Simulation summary

## cubic diamond (carbon), pressure: 1.5 GPa
DFT-LDA results
theoretical minimum direct energy gap: 5.639 eV
experiment: C (Fd-3m): smallest direct gap = 7.06 eV (extrapolated to 0 K, by spectroscopic ellipsometry, on type IIa diamond, or 7.14 eV by another analysis of the spectra)

## Zn<sub>2</sub>SSe (space group P3m1), +3% biaxial (0001) strain at constant perpendicular cell length
DFT-LDA results
elastic strain energy: 19.47 meV/atom
⟨σ<sub>∥</sub>⟩ (tension positive): 4.799 GPa

## CoFe (space group Pmm2), -3% biaxial (001) strain at constant perpendicular cell length
DFT (PBEsol) results
spin polarization near the Fermi level: -51.96 %
highest spin magnetic moment among all atomic sites: 2.515 μB
⟨σ<sub>∥</sub>⟩ (tension positive): -18.84 GPa
experiment: unstrained CoFe (Pm-3m): ordered moment = 2.8 μB (for Fe, ordered alloy, approximate, neutron diffraction and magnetization)

## TaWMo2P4 (space group Pmm2), +1.6% biaxial strain in the (001) plane, other dimensions held
r2SCAN meta-GGA results
mean nearest-neighbour (NN) spacing: 2.494 Å
shortest Mo–X distance (X in the first shell): 2.484 Å
maximum distance from Mo to its first-shell neighbors: 2.509 Å